Sr4AgAsSeS2 in P63/mmc; HSE06; ΔEf -1.8 eV atom⁻¹
Na2USiO6 in P-1, No. 2; r²SCAN; V/N 14 Å^3/atom [experiment: Na2USiO6 (I41/acd): volume = 13.52 Å³/atom (diffraction)]
Ca3CdZnAs2S2 in P2/m, No. 10, point defect V(S)^{×}; r2SCAN+rVV10; net magnetic moment of the vacancy supercell relative to the pristine supercell 0.00 μB
Cs2Rb2Ge4Nb2O15 in C2, No. 5; r²SCAN; modulus of rigidity 24 GPa; Young's modulus (Y) 62 GPa
InAl3N4 in Pmn21, No. 31, (210)-oriented surface; r²SCAN; E_surf 2.1 J/m2
Hf2MnOs in Fm-3m, No. 225; r²SCAN; maximum on-site magnetic moment 3.78 μB; saturation magnetisation μ_0M_s 0.29 T; unsigned degree of spin polarisation at EF 1 %
B2 IrAl, (211)-oriented surface; r²SCAN; E_surf 2.3 J/m2
BaCd26S27 in Fm-3m, No. 225; r2SCANh; computed band gap Eg 1.6 eV
InTaSe2 in P-6m2; r2SCAN+rVV10; V/N 23 Å^3/atom
nickel stannate (NiSnO3) in R32, No. 155; HSE06; computed band gap Eg 3.0 eV
Cu2HgSnTe4 in Pnma; r2SCAN+rVV10; ΔEf -0.1 eV atom⁻¹
Hf4As8O27 in P1, No. 1; derived from HSE06, and from the study of self-trapping (r2SCAN, with the carrier's self-interaction removed), with any spin-orbit correction; computed bandgap with any SOC correction, minus the depth of the electron polaron level 1.49 eV
Be3WN4 in Pmn21, No. 31; r2SCAN+rVV10; calculated density 6.26 g/cm³; decomposition energy (negative if stable) -2 meV atom⁻¹; E_coh 5.92 eV atom⁻¹
Ti10C9N in P4/m, No. 83; r²SCAN; incompressibility 268 GPa
Y7CdGa16 in P6/mmm, (0001) surface; r²SCAN; E_surf 1.4 J/m2
SrCa3O4 in Pm-3m, No. 221; DD-r2SCANH with spin-orbit coupling; computed band gap Eg 6.4 eV
LaAuI2 in C2/m, No. 12, (100)-oriented surface; r2SCAN+rVV10; E_surf 0.2 J/m2
LiPN2 in I-42d, No. 122, (101)-oriented surface; r2SCAN+rVV10 (remark: may be polar); E_surf 2.6 J/m2
GaCrSe3 in P31c; r2SCAN+rVV10; calculated density 5.15 g/cm³; decomposition energy (negative if stable) 32 meV atom⁻¹; E_coh 3.73 eV atom⁻¹
Ba24CuSb7(BO3)8 in P-3m1, No. 164; HSEsol; computed band gap Eg 0.0 eV
Hf2Zr3Ge5 in Pnma, No. 62; r²SCAN; ΔEf -0.8 eV atom⁻¹
calcium hydride (CaH2) in P-3m1, No. 164; HSE06+D3; magnetization M 0.0 μ_B/atom
CaCd3S4 in Pmn21, No. 31; HSE06; computed Eg (direct) 2.82 eV; computed band gap including spin-orbit coupling 2.81 eV
SbPSeS2 in P21/c; r2SCAN+D4; incompressibility 18 GPa